{"compound": "tetragonal Fe₅W₃", "space_group": "P4/mmm", "method": "r²SCAN", "remark": "without LO-TO splitting", "highest Γ-point phonon frequency [cm^-1]": 311}
{"compound": "rhombohedral Al₄Ga₃Sb₇", "space_group": "R3m", "method": "OFR2", "remark": "doubtful: it includes the strain energy of another functional's geometry", "formation energy [eV atom⁻¹]": -0.20}
{"compound": "trigonal Ag₃Al₂Cu", "space_group": "P3m1", "method": "r²SCAN", "lattice parameter along the a axis [Å]": 2.862, "unit-cell parameter c [Å]": 13.44, "density ρ [g/cm³]": 7.686, "average nearest-neighbor distance ⟨dNN⟩ [Å]": 2.741}
{"compound": "GeMg4SeTe4", "space_group": "I4/mmm", "system": "at 4 GPa", "method": "GGA-PBEsol", "calculated direct gap Eg,dir [eV]": 0.710}
{"compound": "BaSrGa2Sn2", "space_group": "P4mm", "method": "GGA-PBEsol", "lowest ω_opt(Γ) (< 0 if imaginary) [cm^-1]": 53.08, "300 K lattice-scattering resistivity in the basal plane [uOhm cm]": 53.32, "phonon resistivity ρph parallel to c at T = 300 K [uOhm cm]": 212.0, "λe-ph": 0.711, "electron mean free path at 300 K [nm]": 3.341}
{"compound": "orthorhombic AsCa₂MgP", "space_group": "Cmc2₁", "system": "under biaxial strain of +1.6% in the (010) plane", "method": "WC", "calculated VBM–CBM gap [eV]": 1.21}
{"compound": "CoIr7", "space_group": "Fm-3m", "method": "mBEEF", "magnetic moment per atom [μB/atom]": 0.40}
{"compound": "orthorhombic Ga₃La", "space_group": "Pmmn", "method": "PET-OMAD-S (machine-learned potential)", "B0 [GPa]": 74}
{"compound": "orthorhombic O₂Sn", "space_group": "Pbca", "method": "CAM-B3LYP", "remark": "doubtful: this method may have relaxed the cell to another structure than the given one; without LO-TO splitting", "highest Γ-point phonon frequency [cm^-1]": 750, "expt.": "O2Sn (P42/mnm): highest zone-centre phonon 781 cm⁻¹ (Raman)"}
{"compound": "trigonal HfSSe", "space_group": "P3m1", "system": "under biaxial strain of -3% in the (0001) plane", "method": "rev-vdW-DF2", "mean atomic volume [A^3/atom]": 22.4}
{"compound": "hexagonal Mo₃Rh", "space_group": "P6₃/mmc", "method": "r2SCAN+SOC", "density of states N(E) averaged over approximately EF ± 0.2 eV [states/eV per atom]": 1.168}
{"compound": "MgCdZn2O4", "space_group": "Cmmm", "system": "+0.75% shear strain between [010] and [001]", "method": "r²SCAN", "calculated direct gap Eg,dir [eV]": 1.523}
{"compound": "rhombohedral As₂GaIn₄Sb₃", "space_group": "R3m", "method": "r²SCAN", "mean atomic volume [A^3/atom]": 31.2}
{"compound": "MgCd4S2Se3", "space_group": "R3m", "method": "PBEsol+D3", "calculated direct gap Eg,dir [eV]": 0.984}
{"compound": "tetragonal Br₄ClCs₂ITi", "space_group": "I4mm", "method": "PET-OMAD-S+D3(BJ) (machine-learned potential)", "B0 [GPa]": 17}
{"compound": "GeSi3O8", "space_group": "Pmmm", "method": "r²SCAN", "mean atomic volume [A^3/atom]": 8.2}
{"compound": "tetragonal Al₂CdZn₂", "space_group": "I4/mmm", "method": "PET-MAD-S 1.6 (machine-learned potential)", "lowest ω_opt(Γ) (< 0 if imaginary) [cm^-1]": 40.66}
{"compound": "NbTe", "space_group": "P63/mmc", "method": "HSE", "mean atomic volume [A^3/atom]": 21.0}
{"compound": "rhombohedral CoLa₂Sn", "space_group": "R3m", "method": "GGA-PBEsol", "remark": "doubtful: the average over energy may be far from the value at the Fermi level itself, and can even change the other way", "density of states N(E) averaged over approximately EF ± 0.2 eV [states/eV per atom]": 0.896}
{"compound": "SnSb2Te4", "space_group": "R-3m", "system": "-1.5% uniaxial strain along [1-100]", "method": "r²SCAN", "calculated VBM–CBM gap [eV]": 0.38}
{"compound": "monoclinic GeMoSi", "space_group": "C2/c", "system": "lattice fixed to that of TiGeSi", "method": "r²SCAN", "density of states N(E) averaged over approximately EF ± 0.2 eV [states/eV per atom]": 0.144}
{"compound": "trigonal Ag₂MgPd₃", "space_group": "P-3m1", "method": "HSE", "remark": "without LO-TO splitting", "highest Γ-point phonon frequency [cm^-1]": 236}
{"compound": "Li2SrS2", "space_group": "P-3m1", "method": "WC", "mean atomic volume [A^3/atom]": 20.2}
{"compound": "Fe9Ge", "space_group": "C2/m", "system": "at 10 GPa", "method": "PBEsol+DMFT", "largest local d moment surviving at long times in the paramagnet [μB]": 2.156, "instantaneous d-shell moment (maximum over sites) [μB]": 2.505}
{"compound": "VMoIrAu", "space_group": "Pmmm", "method": "GGA-PBEsol", "mean atomic volume [A^3/atom]": 14.5}
{"compound": "monoclinic HNaPb", "space_group": "P2₁/m", "method": "MS2", "remark": "doubtful: it includes the strain energy of another functional's geometry", "formation energy [eV atom⁻¹]": -0.05}
{"compound": "CsLiZnF6", "space_group": "P312", "method": "HSE", "calculated VBM–CBM gap [eV]": 0.00}
{"compound": "trigonal Ge₂Sn", "space_group": "P-3m1", "system": "under biaxial strain of -1% in the (0001) plane", "method": "r²SCAN", "lattice parameter along the a axis [Å]": 4.191, "unit-cell parameter c [Å]": 10.42, "density ρ [g/cm³]": 5.533, "average nearest-neighbor distance ⟨dNN⟩ [Å]": 2.505, "distance from germanium to the closest atom in its first coordination shell [Å]": 2.457, "distance from Ge to its farthest first-shell neighbor [Å]": 2.601}
{"compound": "rhombohedral Ga₂Se₂Te", "space_group": "R-3m", "system": "under biaxial strain of +1% in the (0001) plane", "method": "rVV10", "density of states N(E) averaged over approximately EF ± 0.2 eV [states/eV per atom]": 0.345, "energy relative to the unstrained structure [meV per atom]": 1.645, "mean biaxial stress (tension positive) [GPa]": 1.010}
{"compound": "rock salt InP", "space_group": "Fm-3m", "method": "r²SCAN", "remark": "without LO-TO splitting", "highest Γ-point phonon frequency [cm^-1]": 157, "expt.": "InP (F-43m): highest zone-centre phonon 304 cm⁻¹ (at room temperature, by Raman scattering, on a single crystal)"}
{"compound": "tetragonal As₂Mn₃O₂Sr₂", "space_group": "I-4m2", "method": "GGA-PBEsol", "magnetic moment per atom [μB/atom]": 0.47}
{"compound": "orthorhombic B₄GaP₄Sb", "space_group": "Imm2", "method": "r2SCAN+SOC", "mean atomic volume [A^3/atom]": 14.4}